crystal & space group & case & theory & remark & maximum zone-center phonon frequency (no LO-TO splitting) [1/cm] & expt. \\
\hline
orthorhombic AlIn$_{2}$N$_{3}$ & Imm2, no. 44 & - & GGA-PBEsol & without LO-TO splitting & 672 & - \\
orthorhombic ordered Mg$_{0.25}$Cd$_{0.75}$Se$_{0.5}$Te$_{0.5}$ & Cmm2, no. 35 & - & r²SCAN & without LO-TO splitting & 268 & - \\
pyrochlore-type scandium disilicate & - & - & GGA-PBEsol & without LO-TO splitting & 859 & - \\
Co2WAl & P4/mmm & - & LDA & without LO-TO splitting & 368 & - \\
Sc2TiN & Immm & - & r²SCAN & without LO-TO splitting & 547 & - \\
orthorhombic BaLaAgS$_{3}$ & Cmcm, no. 63 & under uniaxial strain of -1.5% in the [001] direction & GGA-PBEsol & without LO-TO splitting & 280 & - \\
trigonal Ce$_{2}$N$_{2}$Te & P$\bar{3}$m1, no. 164 & - & r²SCAN & without LO-TO splitting & 455 & - \\
InTaO4 & Cmmm & +1% uniaxial strain along [100] & r²SCAN & without LO-TO splitting & 799 & unstrained InTaO4 (P2/c): highest zone-centre phonon 829 cm⁻¹ (powder, Raman scattering) \\
rhombohedral TiNiSi$_{4}$ & R$\bar{3}$m, no. 166 & under uniaxial strain of +0.75% in the [11$\bar{2}$0] direction & PET-OMat-S (machine-learned potential) & without LO-TO splitting & 390 & - \\
tetragonal Nb$_{4}$Co$_{3}$Ir & I4/mmm, no. 139 & under uniaxial strain of -3% in the [110] direction & PET-MAD-S 1.6 (machine-learned potential) & without LO-TO splitting & 285 & - \\
trigonal AuPbBi & P3m1, no. 156 & - & GGA-PBEsol & without LO-TO splitting & 120 & - \\
orthorhombic Hf$_{3}$GeO$_{8}$ & Pmmm, no. 47 & - & HSE & doubtful: two programs disagree under PBEsol; without LO-TO splitting & 864 & - \\
MnPd2In & Fm-3m & at 10 GPa & GGA-PBEsol & without LO-TO splitting & 215 & - \\
delta′-niobium nitride & - & (11$\bar{2}$0)-plane biaxial strain: +1%, cell clamped out of plane & HSE & without LO-TO splitting & 671 & - \\
rhombohedral ordered Sn$_{0.2}$Ge$_{0.8}$Se$_{0.8}$Te$_{0.2}$ & R3m, no. 160 & biaxially strained by -0.75% in the (0001) plane & SevenNet-l3i5 (machine-learned potential) & without LO-TO splitting & 201 & - \\
rhombohedral Mg$_{2}$PH & R$\bar{3}$m, no. 166 & - & GGA-PBEsol & without LO-TO splitting & 697 & - \\